Simulation summary

Q: What does hybrid DFT (HSE06) give for the sodium magnesium antimonide NaMgSb (P4/nmm, no. 129)?
A: The computed least direct gap is 1.71 eV.

Task: estimate the hybrid DFT (HSE06) result for the magnesium zinc chloride MgZn2Cl6 (I2_12_12_1, no. 24).
Answer: computed least direct gap 5.87 eV

Task: estimate the hybrid DFT (HSE06) result for the potassium copper zirconium sulfide KCuZrS3 (Cmcm, no. 63).
Answer: computed least direct gap 1.51 eV and computed band gap with spin-orbit coupling 1.46 eV
When it is measured, the band gap is 1.4 eV (powder, diffuse reflectance).

Q: What does hybrid DFT (HSE06) give for V2O5 (I4/m)?
A: The computed least direct gap is 3.88 eV.
Experimentally, V2O5 (Pmmn) has a smallest direct gap of 2.3 eV (powder, diffuse reflectance).

Task: estimate the hybrid DFT (HSE06) result for stannite Cu2ZnGeS4 (I-42m).
Answer: computed least direct gap 1.64 eV and computed band gap with spin-orbit coupling 1.63 eV
Measurements on it find a band gap of 2.25 eV (stannite, 300 K, direct).

Q: What does hybrid DFT (HSE06) give for the copper gallium aluminum oxide Cu2GaAlO4 (P2/c, no. 13)?
A: The computed least direct gap is 3.02 eV, the density is 5.71 g/cm³ and the energy above competing phases is 6 meV/atom.

Task: estimate the hybrid DFT (HSE06) result for silicon monotelluride (P2_1/c, no. 14).
Answer: computed least direct gap 0.64 eV

Q: What does hybrid DFT (HSE06) give for Ba3PoS2 (P6_3/mmc, no. 194)?
A: The computed least direct gap is 2.28 eV and the computed band gap with spin-orbit coupling is 1.15 eV.

Q: What does hybrid DFT (HSE06) give for Ca3TeSe2 (Immm)?
A: The computed least direct gap is 3.00 eV and the computed band gap with spin-orbit coupling is 2.33 eV.

Q: What does hybrid DFT (HSE06) give for GdMg3B8F32 (P-1, no. 2)?
A: The computed least direct gap is 2.32 eV.

Q: What does hybrid DFT (HSE06) give for the nickel aluminum sulfide NiAl2S3 (Cmc2_1, no. 36)?
A: The computed least direct gap is 1.68 eV.

Q: What does hybrid DFT (HSE06) give for Na5IO6 (C2/m, no. 12)?
A: The computed least direct gap is 4.17 eV and the computed band gap with spin-orbit coupling is 3.98 eV.

Task: estimate the hybrid DFT (HSE06) result for WMnAcKO6 (Pc, no. 7).
Answer: computed least direct gap 3.27 eV, density 7.54 g/cm³ and energy above competing phases 35 meV/atom

Task: estimate the hybrid DFT (HSE06) result for the rubidium bismuth oxide RbBiO3 (R-3, no. 148).
Answer: computed least direct gap 2.74 eV and computed band gap with spin-orbit coupling 2.62 eV

Q: What does hybrid DFT (HSE06) give for the indium gallium aluminum telluride InGaAl2Te6 (P1, no. 1)?
A: The computed least direct gap is 1.45 eV, the computed band gap with spin-orbit coupling is 1.21 eV, the density is 4.94 g/cm³ and the energy above competing phases is 20 meV/atom.

Q: What does hybrid DFT (HSE06) give for CrSiTeO8 (P-1)?
A: The computed least direct gap is 4.02 eV and the computed band gap with spin-orbit coupling is 3.93 eV.